DFT results

HSE06 predicts that BeK3RbSb2 (R3m) has a calculated band gap of 1.62 eV.
MS2 predicts that KLi2O4V (I-42m) has a volume per atom of 12.4 Å³ per atom.
SOGGA11 predicts that SbScSe (I4/mmm) has a volume per atom of 23.3 Å³ per atom.
r2SCAN gives SbSn7 (I-42m) a formation energy from the elements of 0.12 eV per atom.
mTASK gives BaBi2Sr2 (P-3m1) an electron effective mass of 0.41 m₀.
DD-PBE0 gives RbSbTe2 (R-3m) a calculated minimum vertical band gap of 1.489 eV.
HSE06 gives P2ScZr (I4_1/amd) a calculated band gap of 0.00 eV.
PBEsol gives AgCl4Cu3 (I-42m) a lowest zone-center optical phonon frequency (negative if imaginary) of 17.13 1/cm.
r2SCAN gives As2B3Sb (I-4m2) (-2% biaxial strain parallel to (001)) a volume per atom of 14.7 Å³ per atom.
HISS gives AlCuMo5Ru (Pmm2) a volume per atom of 14.3 Å³ per atom.
SevenNet-l3i5 (machine-learned potential) gives Co3NiRh2 (C2/m) (+2% [001] uniaxial strain) (remark: without LO-TO splitting) a highest phonon wavenumber at q = 0 (without LO–TO splitting) of 313 1/cm.
HSE06 predicts that Cd6SeS3Te2 (C2) (+2.4% shear strain between [100] and [010]) has a calculated band gap of 1.38 eV.
Experiment gives BaN2 (C2/c) a volume of 18.37 Å³/atom (295 K, diffraction). r2SCAN predicts that BaN2 (I4/mmm) has a volume per atom of 18.4 Å³ per atom.
BLYP gives MoPt4 (I4/m) (+1% biaxial strain parallel to (001)) an average DOS within approximately ±0.2 eV of the Fermi level of 1.032 states/eV per atom, a strain-induced change in total energy of 2.694 meV/atom and a mean in-plane stress σ∥ (positive = tensile) of 2.610 GPa.
LDA gives B2In2NSb3 (P3m1) a formation energy from the elements of 0.27 eV per atom.
MACE-MPA-0 (machine-learned potential) predicts that CuMgNiTi (F-43m) has a volume per atom of 14.3 Å³ per atom.
BEEF-vdW gives HfTe (P4/nmm) an average DOS within approximately ±0.4 eV of the Fermi level of 0.720 states/eV per atom.
PET-OMAD-S (machine-learned potential) predicts that AsCa2MgSb (Cmc2_1) has a volume per atom of 27.2 Å³ per atom.
In the lab, Ge3Si7 (alloy, Fd-3m) shows a highest zone-centre phonon of 499 cm⁻¹ (film, Raman). MACE-MPA-0 (machine-learned potential) predicts that Ge3Si7 (I-4m2) (remark: without LO-TO splitting) has a highest phonon wavenumber at q = 0 (without LO–TO splitting) of 419 1/cm.
Experiment gives SrAl2O4 (P21) a refractive index of 1.663 (at 589 nm, greatest principal value). HSE06+BSE predicts that SrAl2O4 (C2) has a RI at 589 nm (incl. excitons) of 1.759.
MACE-MPA-0 (machine-learned potential) gives Al3InN5Sc (R3m) a volume per atom of 12.5 Å³ per atom.
PET-OMAD-S+D3(BJ) (machine-learned potential) predicts that AlPS4 (I-4) (remark: without LO-TO splitting) has a highest phonon wavenumber at q = 0 (without LO–TO splitting) of 548 1/cm.
HSEsol predicts that La6LuScO2 (Fm-3m) has a calculated band gap of 0.00 eV.
r²SCAN+rVV10 predicts that CaGaNiSr (R3m) has a formation energy from the elements of -0.29 eV per atom.